Within rev-vdW-DF2, ScGeBiTe4 (#160) is found to have a calculated lowest direct bandgap of 0.777 eV.

Rb2ZnAsH (#11) was studied in DFT-PBEsol, where its calculated lowest direct bandgap equals 1.620 eV.

NaTaN2 (110) (#122) (3.8 Å thick layer) was studied in DFT-r2SCAN, where its calculated lowest direct bandgap equals 1.621 eV.

A free-standing 2D crystal of Te2O3F2 (#2) (2-layer-thick film) was studied in r²SCAN+rVV10, where its calculated lowest direct bandgap equals 4.042 eV.

Within DFT-r2SCAN, Pb3Sn2Se2Te3 (100) (#12) (12.7 Å thick layer) is found to have a calculated lowest direct bandgap of 0.566 eV.

Within MS-B86bl, the (110) surface of ScNbO4 (C2/m) (3.7 Å film) is found to have a calculated lowest direct bandgap of 4.448 eV. In experiments on bulk ScNbO4 (monoclinic wolframite-type, P2/c), the band gap is 4.8 eV (powder, UV-vis diffuse reflectance).

Within HISS+SOC, CaLaAgTe3 (010) (#11) (4.3 Å thick layer) is found to have a calculated lowest direct bandgap of 2.697 eV.

Within DFT-HSE06, Rb5Cl4I (100) (#139) (9.6 Å thick layer) is found to have a calculated lowest direct bandgap of 4.063 eV.

Cs3BAs2 (110) (#15) (13.5 Å thick layer) was studied in DFT (LDA), where its calculated lowest direct bandgap equals 1.044 eV.

Within r²SCAN+D3(BJ), Al2PSb (110) (#122) (8.2 Å thick layer) is found to have a calculated lowest direct bandgap of 1.517 eV.

Within HISS+SOC, K5AuCl4 (010) (#12) (4.4 Å thick layer) is found to have a calculated lowest direct bandgap of 4.107 eV.

Within DFT-PBEsol, Ba2HfS2Se2 (100) (#139) (9.8 Å thick layer) is found to have a calculated lowest direct bandgap of 1.348 eV.